r²SCAN gives an Ag atom occupying a Ru lattice site (AgRu) in BaRuIn3 [R-3m, rhombohedral] (site fraction 1/7) a density of states within about 0.4 eV of the Fermi level of 0.465 states/eV per atom.
r²SCAN+D3(BJ)+SOC predicts that a neutral Cu-site vacancy (VCu) (9-fold site) in Cu2Te [C2/m, monoclinic] (supercell size: 24 atoms, chemical potential limit: Te-rich) (remark: doubtful: it includes the strain energy of another functional's geometry) has a defect formation energy of 0.2 eV.
r²SCAN+rVV10 gives a P atom occupying a Te lattice site (PTe) in Rb2ZnTe2 [Ibam, orthorhombic] (site fraction 1/12) a net spin moment of the cell of 1 μB and a largest spin moment on one atom of 0.458 μB.
HSE predicts that a (110) slab of rock-salt GaN [Fm-3m, cubic] (10.5 Å thick film) has a calculated band gap of 0.8 eV. As measured, bulk GaN (adamantine) has a band gap of 3.4 eV (300 K).
r²SCAN+D3(BJ)+SOC gives a (100) slab of MgPd5Zn2 [I4/mmm, tetragonal] (8.2 Å thick film) a work function of 4.5 eV.
r²SCAN gives a (100) slab of Hf2Au3 [P4/nmm, tetragonal] (5.3 Å thick film) a calculated band gap of 0.0 eV.
r²SCAN+rVV10 gives a Be atom occupying a Ni lattice site (BeNi) in Ni2B [I4/mcm, tetragonal] (site fraction 1/16) a substitution energy of -0.2 eV.
HSE06+D3 gives a 2D slab of PH4I [P4/nmm, tetragonal] (number of layers: 3) a cleavage energy of 0.7 J/m2.
r²SCAN gives a (100) slab of YWN3 [Ama2, orthorhombic] (7.5 Å thick film) a surface energy of 1.4 J/m2.
r²SCAN predicts that MgZn2Se2Te [P3m1] has a calculated widest gap near the Fermi level of 0.943 eV and a calculated gap between filled and empty levels of 0.943 eV.
GGA-PBEsol gives Ti3Pt3Ge2Si [Imm2, orthorhombic] a transverse speed of sound in a polycrystal of 2.627 km/s and an elastic Debye temperature of 340.6 K.
r²SCAN gives a Pb atom occupying a Sn lattice site (PbSn) in Ruddlesden–Popper Ba3Sn2O7 (site fraction 1/4) a lattice constant a of 4.190 Å, a lattice constant c of 21.62 Å, a mean distance from the doped site to its 6 nearest neighbours of 2.148 Å and a change in volume per atom of 2.300 %.
r²SCAN predicts that a neutral Ti-on-Mo antisite in Ti2MoAu [P4/mmm] (32-atom cell, from the pure elements) has a defect formation energy of 0.5 eV.
GGA-PBEsol gives Yb substituting for Lu in zircon-type LuVO4 [I41/amd] (1 in 6) (remark: doubtful: the cell isn't fully relaxed) a calculated widest gap near the Fermi level of 2.545 eV and a calculated gap between filled and empty levels of 0.000 eV. Measurements on undoped LuVO4 (I41/amd) find a band gap of 3.76 eV (optical absorption).
GGA-PBEsol predicts that a Ge atom occupying a Ga lattice site (GeGa) in MgIr4Zn2Ga [P4/mmm, tetragonal] (site fraction 1/4) has a density of states within about 0.4 eV of the Fermi level of 0.517 states/eV per atom.
LDA gives Co2PdNi4 [R-3m, rhombohedral] (remark: doubtful: it includes the strain energy of another functional's geometry) an energy of formation of 0.1 eV/atom.